Simulation summary

* TaVN2 (P4/mmm): LDA cell volume per atom 9 A^3/atom
* MoNi6Si6 (P6/mmm), -1.2% (0001) biaxial strain: PBE strain energy 4.277 meV per atom, average in-plane stress (tensile positive) -4.719 GPa
* ordered Mg0.4Zn0.6O (Cm), +1.5% uniaxial deformation along [100]: SevenNet-l3i5 (machine-learned potential) cell volume per atom 12 A^3/atom
* Ga2Ge2Te5 (P-3m1), +3% (0001) biaxial strain, out-of-plane dimension fixed: r2SCAN+rVV10 avg. NN distance r_NN 2.854 Å, shortest bond length from Te to its first coordination sphere 2.756 Å, longest center-to-vertex distance in the Te coordination polyhedron 3.129 Å
* H4N2SeZn (P21): r2SCAN (remark: doubtful) orientationally averaged effective hole mass (harmonic average) 0.561 m₀
* AlB5N4P2 (P3m1), under 0.5 GPa: rev-vdW-DF2 (remark: doubtful: the cell's symmetry or starting geometry may have kept it from a lower structure) relative volume change -5.570 %
* FeSbV (F-43m), in the unit cell of NbFeSb: MS2 (remark: doubtful) largest atomic spin magnetic moment 1.281 Bohr magnetons
* InN7Sc3Y3 (R3m): PET-OMat-S (machine-learned potential) (remark: without LO-TO splitting) highest phonon wavenumber at q = 0 (without LO–TO splitting) 586 cm⁻¹
* ordered Rb0.5K0.5H2N (Pm), -0.75% uniaxial deformation along [100]: PBE+D3(BJ) average electron effective mass 0.41 m₀
* EuPbTe2 (R-3m): SevenNet-0 (machine-learned potential) lowest zone-center optical phonon frequency (negative if imaginary) 41.52 cm⁻¹
* MoPt2Y (Amm2): SevenNet-0 (machine-learned potential) (remark: doubtful: it relaxed to a cell whose proportions differ from the given one's by over 8%) lowest zone-center optical phonon frequency (negative if imaginary) 69.03 cm⁻¹
* PdPt3 (Cmmm): PBEsol cell volume per atom 15 A^3/atom
* MoS2, two-dimensional (2D) nanosheet, uniaxial strain of +1.5% parallel to the shortest primitive vector: HSE06 theoretical band gap 2.0 eV
* LaO3Ti (P-3m1): PBE largest atomic spin magnetic moment 0.888 Bohr magnetons [experimental value: LaO3Ti (orthorhombic, Pnma): ordered moment 0.45 μB (for Ti, 10 K)]
* AgAlCuPt (Pmmm), +1% (001) biaxial strain: EAM (force field) (remark: doubtful: it relaxed to a cell whose proportions differ from the given one's by over 8%) strain energy 1.290 meV per atom, average in-plane stress (tensile positive) 1.372 GPa
* ordered CaZr0.5Hf0.5O3 (Fm-3m), in the unit cell of Sr2ZrHfO6: HSE06@PBE theoretical band gap 5.3 eV
* Co2Ni3Si10 (I4/mmm): PBEsol cell volume per atom 13 A^3/atom
* BiNbO6Rb2 (Fm-3m): GW (G0W0 from PBE) theoretical band gap 1.1 eV
* AlPN2 (Pmma): r2SCAN electronic DOS in a window of about ±0.2 eV centered on the Fermi energy 0.229 states/eV per atom
* CoPd3 (P4/mmm), on the lattice of CoNi3: rSCAN electronic DOS in a window of about ±0.2 eV centered on the Fermi energy 0.805 states/eV per atom, mean carrier speed at the Fermi energy 3.690 10⁵ m/s, spin polarization near E_F -43.02 %, largest atomic spin magnetic moment 1.991 Bohr magnetons [experimental value: unstrained CoPd3 (phase not stated): ordered moment 1.92 μB (for Co, neutron diffraction)]
* NbO8V3 (Pmmm): SevenNet-0 (machine-learned potential) cell volume per atom 11 A^3/atom
* FeMnO6Sr2 (Fm-3m): PET-OMat-S (machine-learned potential) bulk modulus 123 GPa
* CaO2Zn (R-3m): MACE-MPA-0 (machine-learned potential) elastic-constant Debye temperature T_D 391.1 K
* rutile O2Ti, -3% (001) biaxial strain: PBEsol lattice parameter a 4.456 Å, lattice parameter c 3.009 Å, ρ_calc 4.440 g/cm^3, avg. NN distance r_NN 1.916 Å, shortest bond length from O to its first coordination sphere 1.916 Å, longest center-to-vertex distance in the O coordination polyhedron 1.947 Å [experimental value: unstrained O2Ti (rutile, P42/mnm): a = 4.593 Å, density 4.26 g/cm³ (white pigment)]